First-principles data

With r²SCAN, we obtain for Cs$_{2}$PtI$_{6}$ (cesium hexaiodoplatinate) in Fm$\bar{3}$m ((111) biaxial strain, ε$_{∥}$ = +1.5%, ε$_{⊥}$ = 0) a conduction-band effective mass of 0.44 m₀. Calculations on urea (CH$_{4}$N$_{2}$O) (P = 2 GPa) with CHGNet 0.3.0+D3(BJ) (machine-learned potential) (remark: without LO-TO splitting) yield a maximum zone-center phonon frequency (no LO-TO splitting) of 3407 cm^-1. When CH4N2O (P-421m) is measured, the highest zone-centre phonon is 3453 cm⁻¹ (film, FTIR transmission).